Calculated properties

compound  space group  system  theory  remark  result  observed
Sr₂ZrSnO₆  I4/m  -  DFT-PBE  doubtful  hole effective mass (harmonic mean over directions) 2.362 m_0  -
zinc-blende ZnS  F-43m  +1.5% biaxial strain in the (001) plane  PBE+D3(BJ)  -  mean atomic volume 19.5 Å^3/atom  unstrained ZnS (F-43m): volume = 20.51 Å³/atom (diffraction)
Mg₃FeAl₉As₅  P6̄2m  -  DFT-PBE  -  mean atomic volume 17.9 Å^3/atom  -
CuCoAl₂  P4/mmm  -  PET-OMat-S (machine-learned potential)  -  mean atomic volume 12.4 Å^3/atom  -
CdHg₂S₃  Cm  -2% isotropic strain within the (100) plane  PBEsol+D3(BJ)  -  mean atomic volume 23.8 Å^3/atom  -
HfVSi2  Pmn21  -  DFT (LDA)  doubtful: differences from other cells or methods may come from unequal k-meshes, smearings or other settings  minimum optical phonon frequency ω_min at the Γ point (imaginary modes negative) 127.8 cm-1  -
orthorhombic ZnGeN₂  -  -  PBE+D3(BJ)  -  mean atomic volume 11.6 Å^3/atom  volume = 11.40 Å³/atom (diffraction)
PtNiSi₂  Pmc2₁  -  DFT-PBE  -  N(E) within ~0.2 eV of EF 0.231 states/eV per atom  -